Calculated properties

Q: What does r²SCAN give for Al4PAs2Sb in R3m, #160 (external pressure of 6 GPa)?
A: The lattice constant a is 3.966 Å, the c-axis length is 39.04 Å, the crystallographic density D_x is 3.846 g/cm3, the ⟨d_NN⟩ is 2.396 Å, the min. As–1NN distance is 2.397 Å and the distance from arsenic to the furthest atom in its first coordination sphere is 2.419 Å.

Task: estimate the r²SCAN result for In4GaAs4Sb in R3m.
Answer: lattice constant a 4.322 Å, c-axis length 53.14 Å, crystallographic density D_x 5.508 g/cm3 and ⟨d_NN⟩ 2.610 Å

Q: What does r²SCAN give for Au2InAlS2Se2 in C2, #5?
A: The lattice constant a is 8.162 Å, the crystallographic density D_x is 6.308 g/cm3, the ⟨d_NN⟩ is 2.365 Å and the β (conventional cell) is 132.9 °.

Q: What does r²SCAN give for the Rh-Sn-Pb compound Rh10SnPb in C2/m, #12 (-1% strain applied along the [100] axis)?
A: The lattice constant a is 7.707 Å, the unit-cell parameter b is 7.850 Å, the c-axis length is 6.189 Å, the crystallographic density D_x is 12.64 g/cm3, the ⟨d_NN⟩ is 2.686 Å and the min. Rh–1NN distance is 2.630 Å.

Task: estimate the r²SCAN result for the tin silicide SnSi7 in R3, #146 (biaxial ε_∥ = +3%, (0001) plane).
Answer: lattice constant a 9.989 Å, c-axis length 5.699 Å, crystallographic density D_x 3.190 g/cm3, ⟨d_NN⟩ 2.399 Å, min. Si–1NN distance 2.339 Å and distance from silicon to the furthest atom in its first coordination sphere 2.658 Å

Task: estimate the r²SCAN result for RbKCaSnO4 in P2/m, #10 (biaxial ε_∥ = -3%, (001) plane).
Answer: lattice constant a 5.696 Å, unit-cell parameter b 3.245 Å, c-axis length 6.585 Å, crystallographic density D_x 4.921 g/cm3, ⟨d_NN⟩ 2.284 Å and min. Rb–1NN distance 2.830 Å

Q: What does r²SCAN give for the Ag-Pt-Au compound Ag10PtAu in Fmmm, #69 (biaxial ε_∥ = -1.5%, (100) plane)?
A: The lattice constant a is 5.831 Å, the unit-cell parameter b is 8.159 Å, the c-axis length is 17.01 Å, the crystallographic density D_x is 12.07 g/cm3, the ⟨d_NN⟩ is 2.826 Å and the min. Au–1NN distance is 2.849 Å.

Task: estimate the PBEsol result for the La-Zn-Ga compound La3Zn2Ga in Cmmm, #65.
Answer: lattice constant a 5.226 Å, unit-cell parameter b 15.70 Å, c-axis length 3.693 Å, crystallographic density D_x 6.764 g/cm3 and ⟨d_NN⟩ 3.190 Å

Q: What does HSE06 give for Cs2K2Cd4AsP3 in Cm (at 2 GPa)?
A: The lattice constant a is 22.15 Å, the unit-cell parameter b is 4.406 Å, the c-axis length is 7.631 Å, the crystallographic density D_x is 4.567 g/cm3, the ⟨d_NN⟩ is 2.892 Å and the min. Cd–1NN distance is 2.497 Å.

Task: estimate the r²SCAN result for Sb3Te2 in R-3m, #166.
Answer: lattice constant a 4.225 Å, c-axis length 31.42 Å, crystallographic density D_x 6.364 g/cm3 and ⟨d_NN⟩ 2.994 Å

Q: What does r²SCAN give for the magnesium cadmium selenide MgCdSe2 in P-4m2, #115 (biaxial ε_∥ = -3.6%, (001) plane)?
A: The lattice constant a is 4.125 Å, the c-axis length is 6.306 Å, the crystallographic density D_x is 4.561 g/cm3, the ⟨d_NN⟩ is 2.575 Å, the min. Se–1NN distance is 2.553 Å and the distance from selenium to the furthest atom in its first coordination sphere is 2.640 Å.

Q: What does r²SCAN give for InGaAl4P2As4 in Cm, #8?
A: The lattice constant a is 6.951 Å, the unit-cell parameter b is 12.03 Å, the c-axis length is 6.950 Å, the crystallographic density D_x is 3.961 g/cm3, the ⟨d_NN⟩ is 2.413 Å and the β (conventional cell) is 109.3 °.

Q: What does r²SCAN give for the Cu-Co-Pt-Ni compound Cu2Co2PtNi in P4/mmm, #123 (biaxial ε_∥ = -1%, (001) plane)?
A: The lattice constant a is 2.574 Å, the c-axis length is 10.72 Å, the crystallographic density D_x is 11.66 g/cm3, the ⟨d_NN⟩ is 2.510 Å, the min. Co–1NN distance is 2.535 Å and the distance from cobalt to the furthest atom in its first coordination sphere is 2.649 Å.

Task: estimate the r²SCAN result for the rubidium yttrium indium sulfide RbY2InS4 in P-6m2, #187 (biaxial ε_∥ = +2%, (11-20) plane).
Answer: lattice constant a 4.070 Å, c-axis length 15.47 Å, crystallographic density D_x 3.850 g/cm3, ⟨d_NN⟩ 2.899 Å, min. Y–1NN distance 2.764 Å and distance from yttrium to the furthest atom in its first coordination sphere 2.794 Å

Task: estimate the r²SCAN result for Al5N2P2As in R3m, #160 (-1% strain applied along the [1-100] axis).
Answer: lattice constant a 3.563 Å, c-axis length 44.70 Å, crystallographic density D_x 3.018 g/cm3, ⟨d_NN⟩ 2.110 Å, min. P–1NN distance 2.269 Å and distance from phosphorus to the furthest atom in its first coordination sphere 2.343 Å

Task: estimate the r²SCAN result for V3Al in P4/mmm.
Answer: lattice constant a 3.067 Å, c-axis length 5.847 Å, crystallographic density D_x 5.428 g/cm3, ⟨d_NN⟩ 2.579 Å and mean nearest-neighbour (NN) distance of vanadium for a coordination number of 8 2.587 Å

Task: estimate the r²SCAN result for the copper titanium telluride Cu4TiTe4 in I-42m, #121 (external pressure of 2 GPa).
Answer: lattice constant a 5.887 Å, c-axis length 11.95 Å, crystallographic density D_x 6.514 g/cm3, ⟨d_NN⟩ 2.551 Å, min. Cu–1NN distance 2.530 Å and distance from copper to the furthest atom in its first coordination sphere 2.825 Å

Task: estimate the HSE06 result for MgZn3Se2Te2 in P3m1 (at 8 GPa).
Answer: lattice constant a 4.037 Å, c-axis length 13.55 Å, crystallographic density D_x 5.502 g/cm3, ⟨d_NN⟩ 2.459 Å, min. Mg–1NN distance 2.612 Å and distance from magnesium to the furthest atom in its first coordination sphere 2.658 Å

Q: What does r²SCAN give for MgZr2In in Fmmm?
A: The lattice constant a is 6.225 Å, the unit-cell parameter b is 6.292 Å, the c-axis length is 8.916 Å, the crystallographic density D_x is 6.117 g/cm3, the ⟨d_NN⟩ is 3.112 Å and the mean nearest-neighbour (NN) distance of zirconium for a coordination number of 12 is 3.137 Å.

Task: estimate the r²SCAN result for the tin zinc selenide SnZn4Se5 in Imm2, #44 (biaxial ε_∥ = -0.5%, (001) plane).
Answer: lattice constant a 4.012 Å, unit-cell parameter b 21.61 Å, c-axis length 5.777 Å, crystallographic density D_x 5.139 g/cm3, ⟨d_NN⟩ 2.489 Å and min. Zn–1NN distance 2.429 Å

Q: What does r²SCAN give for the strontium ruthenium cadmium oxide Sr2RuCdO6 in C2/m, #12?
A: The lattice constant a is 9.846 Å, the unit-cell parameter b is 5.693 Å, the c-axis length is 5.828 Å, the crystallographic density D_x is 5.992 g/cm3, the ⟨d_NN⟩ is 2.062 Å and the β (conventional cell) is 124.7 °.

Task: estimate the r²SCAN result for IrAg2CuAl4 in P3m1.
Answer: lattice constant a 4.221 Å, c-axis length 8.139 Å, crystallographic density D_x 7.660 g/cm3 and ⟨d_NN⟩ 2.548 Å

Task: estimate the r²SCAN+D3(BJ) result for NS2O in P-1, #2 (external pressure of 4 GPa).
Answer: lattice constant a 3.736 Å, unit-cell parameter b 7.423 Å, c-axis length 9.820 Å, crystallographic density D_x 2.564 g/cm3, ⟨d_NN⟩ 1.532 Å and min. O–1NN distance 1.468 Å

Q: What does r²SCAN give for the rubidium cadmium bismuth iodide RbCdBiI6 in P312, #149?
A: The lattice constant a is 7.851 Å, the c-axis length is 8.073 Å, the crystallographic density D_x is 4.501 g/cm3, the ⟨d_NN⟩ is 3.095 Å, the min. Cd–1NN distance is 3.012 Å and the distance from cadmium to the furthest atom in its first coordination sphere is 3.012 Å.

Q: What does r²SCAN give for the Zr-Ti-Ta-Mo compound ZrTiTa4Mo6 in C2/m, #12 (external pressure of 7.5 GPa)?
A: The lattice constant a is 9.004 Å, the unit-cell parameter b is 6.367 Å, the c-axis length is 7.152 Å, the crystallographic density D_x is 12.28 g/cm3, the ⟨d_NN⟩ is 2.746 Å and the min. Ta–1NN distance is 2.740 Å.

Task: estimate the HSE06 result for SrCuO6I in P312, #149 (-0.75% strain applied along the [1-100] axis).
Answer: lattice constant a 5.079 Å, c-axis length 5.421 Å, crystallographic density D_x 5.103 g/cm3, ⟨d_NN⟩ 1.954 Å, min. Sr–1NN distance 2.526 Å and distance from strontium to the furthest atom in its first coordination sphere 2.528 Å

Task: estimate the r²SCAN result for BaSr2ZnSi2O8 in P-3m1, #164 (biaxial ε_∥ = -1.5%, (11-20) plane).
Answer: lattice constant a 5.461 Å, c-axis length 6.924 Å, crystallographic density D_x 5.150 g/cm3, ⟨d_NN⟩ 1.836 Å, min. O–1NN distance 1.593 Å and distance from oxygen to the furthest atom in its first coordination sphere 1.641 Å

Task: estimate the r²SCAN result for SrZrGe2O7 in C2, #5.
Answer: lattice constant a 7.211 Å, unit-cell parameter b 8.888 Å, c-axis length 4.859 Å, crystallographic density D_x 4.724 g/cm3, ⟨d_NN⟩ 1.834 Å and β (conventional cell) 100.1 °

In experiments on LuNbO4 (C2/c), a = 6.981, b = 10.827, c = 5.041 Å (single crystal, single-crystal X-ray diffraction, on the paper's own axes).
Q: What does HSE06 give for fergusonite LuNbO4 in C2/c (+2% biaxial strain in the (001) plane)?
A: The lattice constant a is 7.127 Å, the unit-cell parameter b is 11.08 Å, the c-axis length is 5.067 Å, the crystallographic density D_x is 7.571 g/cm3, the ⟨d_NN⟩ is 1.935 Å and the min. O–1NN distance is 1.849 Å.

Task: estimate the HSE06 result for the lead tin sulfide Pb2SnS3 in Immm, #71 (biaxial ε_∥ = +0.5%, (010) plane).
Answer: lattice constant a 4.205 Å, unit-cell parameter b 5.915 Å, c-axis length 12.62 Å, crystallographic density D_x 6.658 g/cm3, ⟨d_NN⟩ 2.945 Å and min. Pb–1NN distance 2.958 Å

Task: estimate the HSE06 result for BaLuO6I in P312, #149 (biaxial ε_∥ = +3%, (0001) plane).
Answer: lattice constant a 5.718 Å, c-axis length 5.418 Å, crystallographic density D_x 5.793 g/cm3, ⟨d_NN⟩ 2.027 Å, min. O–1NN distance 1.890 Å and distance from oxygen to the furthest atom in its first coordination sphere 1.890 Å

Q: What does r²SCAN give for the nickel palladium zinc arsenide NiPdZn2As2 in P-4m2, #115?
A: The lattice constant a is 4.003 Å, the c-axis length is 6.019 Å, the crystallographic density D_x is 7.674 g/cm3, the ⟨d_NN⟩ is 2.448 Å, the min. Ni–1NN distance is 2.412 Å and the distance from nickel to the furthest atom in its first coordination sphere is 2.445 Å.